Simulation summary

When ZnHgSTe in P3m1 is calculated with Stillinger-Weber (force field), the volume is 27 Å³/atom. We ran r2SCAN on Nb3B2 in P4/mbm and found that its volume is 13 Å³/atom. When AlGa2N3 in P3m1 is calculated with r2SCAN, the volume is 11 Å³/atom. We ran PBE+D3(BJ) on Pt3Se5S in R3 and found that its volume is 19 Å³/atom. When ZnAlInSe4 in I-4 is calculated with r2SCAN, the volume is 26 Å³/atom. Experiment gives SiO2 (P42/mnm) a volume of 7.75 Å³/atom (diffraction). When stishovite (SiO2) in P42/mnm is calculated with MACE-MPA-0+D3(BJ) (machine-learned potential), the volume is 8 Å³/atom. When In2O3 (R-3c) is measured, the volume is 12.61 Å³/atom (diffraction). We ran CHGNet 0.3.0+D3(BJ) (machine-learned potential) on rhombohedral diindium trioxide and found that its volume is 13 Å³/atom. We ran LDA on Mn4Co3IrSi4 in Pm and found that its volume is 11 Å³/atom. In experiments on GeTe (Fm-3m), the volume is 27.16 Å³/atom (diffraction). We ran PBEsol on rhombohedral germanium(II) telluride and found that its volume is 26 Å³/atom. In experiments on LiTaO3 (R3c), the volume is 10.57 Å³/atom (293 K, diffraction). When lithium metatantalate in P4/mbm is calculated with LDA, the volume is 11 Å³/atom. We ran MACE-MPA-0 (machine-learned potential) on ScFeO3 in R32 (remark: not the ground state) and found that its volume is 11 Å³/atom. When RhB in P63/mmc is calculated with PET-OMat-S (machine-learned potential), the volume is 10 Å³/atom.